Computed values

According to hybrid DFT (HSE06), the Cs-K-Li-Bi compound CsKLiBi (R3m, no. 160) has a calculated band gap E_g of 0.35 eV.

According to hybrid DFT (HSE06), TiVN (P3m1) has a calculated band gap E_g of 0.00 eV.

According to r2SCAN0, SnAu₂SSe₂ (Cmc2₁, no. 36) has a calculated band gap E_g of 2.81 eV.

According to DFT (PBEsol), SrMgC2O6 (R-3) (-2% biaxial strain in the (0001) plane) has a calculated band gap E_g of 4.95 eV.

According to hybrid DFT (HSE06), cadmium titanate (CdTiO₃) (Cmc2₁, no. 36) has a calculated band gap E_g of 3.69 eV. When CdTiO3 (Pnma) is measured, the band gap is 2.8 eV (powder, diffuse reflectance).

According to r2SCAN+rVV10, Pb₂TeI₂ (R3̄m, no. 166) has a calculated band gap E_g of 1.78 eV.

At the DD-r2SCANH level, silver indium telluride (AgInTe₂) (I4̄2m, no. 121) (+1% (110) biaxial strain) shows a calculated band gap E_g of 1.90 eV. As measured, unstrained AgInTe2 (I-42d) has a band gap of 0.95 eV (photoconductivity).

At the sX-LDA level, the beryllium zinc cadmium sulfide Be₂ZnCdS₄ (Pm, no. 6) (at the lattice parameters of Be₂ZnCdSe₄) shows a calculated band gap E_g of 2.61 eV.

According to hybrid DFT (HSE06), HgBaAsH (P4/nmm, no. 129) (remark: doubtful: it relaxed to a cell whose proportions differ from the given one's by over 8%) has a calculated band gap E_g of 0.00 eV.

At the DFT (PBEsol) level, MgZnO2 (C2/m) shows a calculated band gap E_g of 2.19 eV. Experiment gives Mg0.5Zn0.5O (alloy) a band gap of 4.5 eV (film).

According to hybrid DFT (HSE06), the strontium lead tin oxide SrPbSn₂O₆ (R3, no. 146) (+0.8% [0001] uniaxial strain) has a calculated band gap E_g of 3.69 eV.

According to hybrid DFT (HSE06), WMnFeAl (F-43m) (+2% biaxial strain in the (001) plane, other dimensions held) (remark: doubtful) has a calculated band gap E_g of 0.28 eV.